- Sn2GeSiO8 (Cmm2): MACE-MPA-0 (machine-learned potential) frequency of the lowest Γ-point optical mode (negative values denote imaginary frequencies) 145.0 cm⁻¹
- monoclinic ordered Ta0.25Nb0.75S2 (P2/m, No. 10), biaxially strained by -0.75% in the (001) plane: MACE-MPA-0 (machine-learned potential) (remark: doubtful: it relaxed to a cell whose proportions differ from the given one's by over 8%) V/N 20 Å3/atom
- monoclinic ordered GeS0.5Se1.5 (C2, No. 5): r2SCAN minimum first-shell distance around Se 2.364 Å, longest Se bond length in the first coordination shell 2.371 Å
- trigonal NaBiTe2 (P3m1, No. 156): PBE theoretical energy gap 1.0 eV
- rhombohedral K4CdAsP (R3m, No. 160): HSE06@PBE theoretical energy gap 1.3 eV
- Ni2InSn (Fm-3m), -2% biaxial strain in the (001) plane: SCAN N(E) within ~0.2 eV of E_F 0.329 states/eV per atom, Fermi-surface average of v_F 7.913 10⁵ m/s
- monoclinic HfNbRu2O8 (C2/m, No. 12): PBE calculated density 7.172 g cm⁻³, average nearest-neighbour interatomic distance 2.009 Å, unit cell dimension a 9.390 Å, unit-cell edge length b 6.317 Å, unit-cell edge length c 4.696 Å, angle β between the conventional lattice vectors a and c 90.41 deg
- tetragonal CsAuI3, biaxially strained by +2.4% in the (100) plane: HSE06@PBE theoretical min. direct gap 1.266 eV [experimental value: unstrained CsAuI3 (I4/mmm): band gap = 1.06 eV (powder, optical absorption edge)]
- Fe3Co2Mn (P-3m1): SevenNet-0 (machine-learned potential) frequency of the lowest Γ-point optical mode (negative values denote imaginary frequencies) 103.7 cm⁻¹
- cubic HgSe2 (Pa-3, No. 205), lattice parameters set to ZnSe2 values: PBE theoretical energy gap 0.0 eV
- hexagonal vanadium mononitride (VN) (P63/mmc, No. 194), biaxially strained by -2% in the (0001) plane: PBEsol frequency of the lowest Γ-point optical mode (negative values denote imaginary frequencies) 305.1 cm⁻¹
- cubic ordered CsI0.5Br0.5 (Fm-3m, No. 225), biaxially strained by -0.8% in the (001) plane: PBE E_strain 0.510 meV per atom, average in-plane stress (tensile positive) -0.216 GPa
- tetragonal Sr2TiNbO6 (P4/mmm, No. 123), biaxially strained by +1.5% in the (001) plane: r2SCAN V/N 13 Å3/atom
- orthorhombic SbGaS2Te (Imm2, No. 44): PBE V/N 32 Å3/atom
- monoclinic ZrSiN2O (Cm, No. 8): HSE06 theoretical min. direct gap 4.132 eV
- monoclinic ordered PtNiSi0.5Ge1.5 (Pm, No. 6), uniaxial [010] strain of +3.6%: RPBE N(E) within ~0.2 eV of E_F 0.338 states/eV per atom
- tetragonal SrPbTi2O6 (P4/mmm, No. 123): WC (remark: doubtful) directionally averaged hole effective mass (harmonic mean) 1.458 m0
- tetragonal gallium tantalate (GaTaO4) (I41/amd, No. 141): PBE theoretical energy gap 3.8 eV [experimental value: GaTaO4 (P2/c): band gap = 4.61 eV (powder, diffuse reflectance)]
- orthorhombic GaAlNP (Pmc21, No. 26): r2SCAN directionally averaged hole effective mass (harmonic mean) 0.482 m0
- monoclinic MgCd2Se3 (P21, No. 4), uniaxial [010] strain of -1%: PBEsol (remark: doubtful: it relaxed to a cell whose proportions differ from the given one's by over 8%) theoretical energy gap 1.2 eV
- rhombohedral Ag3Cu3GaSb (R3m, No. 160): PET-OMat-S (machine-learned potential) frequency of the lowest Γ-point optical mode (negative values denote imaginary frequencies) 21.37 cm⁻¹
- monoclinic SnSi11 (Cm, No. 8), at a pressure of 4 GPa: r2SCAN longest Sn bond length in the first coordination shell 2.533 Å, change in cell volume -4.591 %
- InGa6AlN8 (Pm), -0.5% biaxial strain in the (010) plane: PBEsol theoretical energy gap 1.5 eV
- Pb2ZrSnO6 (I4mm): PBEsol electron effective mass 0.32 m0
- TiTaGe2Si2 (C2): MACE-MPA-0 (machine-learned potential) E_f -0.4 eV/atom
- tetragonal CdCoO2 (P-4m2, No. 115): PBEsol (remark: not the ground state) calculated density 6.287 g cm⁻³, average nearest-neighbour interatomic distance 2.001 Å, unit cell dimension a 3.408 Å, unit-cell edge length c 4.625 Å, average Co-site bond length (4 nearest neighbors) 1.934 Å
- tetragonal ordered Sn0.2Si0.8C (I-4, No. 82): PBEsol aggregate shear-wave velocity V_S 6.097 km s⁻¹, Debye temperature from elastic constants 893.0 K
- tetragonal ScSnSe2I (I-4m2, No. 119): MACE-MPA-0 (machine-learned potential) bulk modulus 33 GPa
- trigonal Zn5HgTe6 (P3m1, No. 156): Stillinger-Weber (force field) (remark: without LO-TO splitting) highest optical phonon frequency at Γ 276 cm⁻¹
- cubic LaIr2 (Fd-3m, No. 227), biaxially strained by -1.5% in the (001) plane: PBE (remark: doubtful) N(E) within ~0.2 eV of E_F 0.552 states/eV per atom
- HfZrTi2O8 (Cm), -3% uniaxial strain along [010]: r2SCAN static dielectric constant 18
- marcasite-type RuTe2 (Pnnm), +2.4% uniaxial strain along [100]: PET-MAD-S 1.6 (machine-learned potential) frequency of the lowest Γ-point optical mode (negative values denote imaginary frequencies) 102.8 cm⁻¹